DFT results

* InAlN2 (space group Pna21): PBE+D3 theoretical VBM–CBM gap 1.7 eV; vs observed: Al0.5In0.5N (alloy, wurtzite, P63mc): optical gap = 2.56 eV (film, sputtered on sapphire, degenerate n-type 10^20-10^21 cm-3, Burstein-Moss shifted)
* Ge5Si (space group No. 44): PBE0@PBE theoretical VBM–CBM gap 1.3 eV
* ScInN2 (space group C2/m), (100) surface, 14.5 Å film: DFT (PBE) theoretical VBM–CBM gap 0.0 eV
* t-hafnium oxide, (100) facet, 5.3 Å film: HSE06@PBE theoretical VBM–CBM gap 4.2 eV; vs observed: bulk HfO2 (monoclinic, P21/c): band gap = 5.8 eV
* Mg3Zn2CdTe6 (space group P31m): DFT-LDA theoretical VBM–CBM gap 1.2 eV
* ScSb3Te6, sheet: HSEsol theoretical VBM–CBM gap 1.2 eV
* SnSi2Ge3 (space group No. 119), (100) facet, 4.1 Å film, hydrogen-capped: DFT-LDA theoretical VBM–CBM gap 1.4 eV
* RuRhCoAl3 (space group No. 38): DFT (r2SCAN) theoretical VBM–CBM gap 0.0 eV
* Na3As-type sodium antimonide, (0001) facet, 14.3 Å film: HSE06@PBE theoretical VBM–CBM gap 1.1 eV; vs observed: Na3Sb (hexagonal, Na3As type, P63/mmc): band gap = 1.1 eV (n-type)
* magnesium oxide (MgO) (space group No. 223), (001) facet, 9.4 Å film: DFT (r2SCAN) theoretical VBM–CBM gap 1.1 eV; vs observed: bulk MgO (magnesia, Fm-3m): band gap = 7.8 eV
* hexagonal WO3 (space group P6/mmm), (11-20) surface, 8.7 Å film: DFT (r2SCAN) theoretical VBM–CBM gap 1.0 eV; vs observed: WO3 (hexagonal, P6/mmm): band gap = 2.74 eV (nanostructure, UV-vis diffuse reflectance)
* C40 VSi2 (space group P6422), (0001) surface, 10.6 Å film: DFT-LDA theoretical VBM–CBM gap 0.0 eV; vs observed: bulk VSi2 (P6222): band gap = 0 eV (a metal, no gap)
* matlockite-type BaFCl (space group No. 129), (100) facet, 8.9 Å film: HSE06@PBE theoretical VBM–CBM gap 6.4 eV
* hexagonal diamond silicon (space group No. 194): PBE0@PBE theoretical VBM–CBM gap 1.6 eV; vs observed: band gap = 1.2 eV (4-layer polytype, optical transmission)
* WC-type molybdenum monocarbide: LDA (VWN) theoretical VBM–CBM gap 0.0 eV; vs observed: MoC (NaCl type, Fm-3m): band gap = 0 eV (a metal, no gap)
* ScIn2GaO6 (space group No. 146): DFT (PBE) theoretical VBM–CBM gap 2.7 eV
* K2PtSi2 (space group No. 164), (11-20) facet, 8.6 Å film: hybrid DFT (HSE06) (remark: doubtful: the cells may differ in a second way, such as a distortion that only some of them made, so their differences needn't come from the stated change) theoretical VBM–CBM gap 0.2 eV
* Al2Ge2O7 (space group No. 15), (001) facet, 9.1 Å film: PBE0@PBE theoretical VBM–CBM gap 6.1 eV
* Zr2TiN3 (space group No. 71): vdW-DF-cx theoretical VBM–CBM gap 0.0 eV
* Ni (space group Fm-3m), (111) surface, 7.9 Å film: DFT (PBEsol) theoretical VBM–CBM gap 0.0 eV; vs observed: bulk Ni (Fm-3m): band gap = 0 eV (a metal, no gap)
* YBiSSe2 (space group No. 160), sheet, 3 layers: PBE+D3(BJ) theoretical VBM–CBM gap 0.0 eV
* B3AlN4 (space group No. 156), (11-20) facet, 4.0 Å film: HSE06@PBE theoretical VBM–CBM gap 3.0 eV
* GaAlAs2 (space group Cm): hybrid DFT (HSE06) theoretical VBM–CBM gap 1.5 eV
* Ag3Al (space group No. 139), (100) facet, 8.0 Å film: WC theoretical VBM–CBM gap 0.0 eV
* InAlAsBi (space group R3m), (11-20) surface, 20.1 Å film: DFT (r2SCAN) theoretical VBM–CBM gap 0.4 eV
* BiSb3TeSe5, sheet: HSE06@PBE theoretical VBM–CBM gap 1.0 eV
* zincite (zinc oxide): HSEsol theoretical VBM–CBM gap 2.4 eV; vs observed: band gap = 3.3 eV (298 K)
* germanium monosulfide (GeS) (space group No. 160), (11-20) facet, 15.0 Å film: RPBE (remark: doubtful: the cells may differ in a second way, such as a distortion that only some of them made, so their differences needn't come from the stated change) theoretical VBM–CBM gap 0.7 eV; vs observed: bulk GeS (Pnma): band gap = 1.8 eV (300 K)
* rutile-type calcium bromide, (001) facet, 6.6 Å film: DFT (PBEsol) theoretical VBM–CBM gap 4.2 eV
* wulfenite (lead molybdate) (space group No. 88): B3LYP theoretical VBM–CBM gap 4.2 eV
* antiperovskite Ca3NP (space group No. 62): HSE06+D3(BJ) theoretical VBM–CBM gap 2.1 eV
* In2AlGa3As6 (space group No. 5): HSE03 theoretical VBM–CBM gap 1.0 eV